DFT results

ZrSiC2 [R3m] by DFT-PBEsol => formation energy from the elements 0.03 eV/atom
germanium(II) oxide, isolated sheet, constrained to the NiO lattice by DFT-PBE => electron affinity (EA) 3.29 eV
Mg₄Hg₃O₇ (magnesium mercury oxide) [R-3m, rhombohedral] by DFT-r2SCAN => theoretical band-gap energy 0.00 eV
monoclinic ZrO2 [P21/c] by SCAN => theoretical direct band gap 4.173 eV [lab value: smallest direct gap = 5.3 eV (monoclinic, electron energy loss spectroscopy)]
ordered Ga₀.₅Al₀.₅As₀.₅P₀.₅ [Cm, monoclinic], +1.5% uniaxial strain parallel to [100] by DFT-PBEsol => average volume per atom 21.6 Å³/atom
ordered Ge₁.₅Si₁.₅N₄ [Pm, monoclinic], -1% uniaxial strain parallel to [001] by DFT-PBE => lattice parameter along the a axis 7.877 Å, unit cell dimension b 3.020 Å, c 7.821 Å, ρ 4.245 g/cm3, average nearest-neighbor distance 1.777 Å, shortest N–neighbor distance in the first coordination shell 1.738 Å
AuInI₄ (gold indium iodide) [P-3m1, trigonal] by PBE+D3(BJ) => ρ 6.788 g/cm3, average nearest-neighbor distance 3.008 Å, lattice parameter along the a axis 4.213 Å, c 26.08 Å, mean bond length between the Au site and its 6 nearest neighbours 2.926 Å
8H-silicon carbide by HSE06@PBE => theoretical band-gap energy 2.72 eV [lab value: band gap = 2.86 eV (8H, indirect, exciton gap)]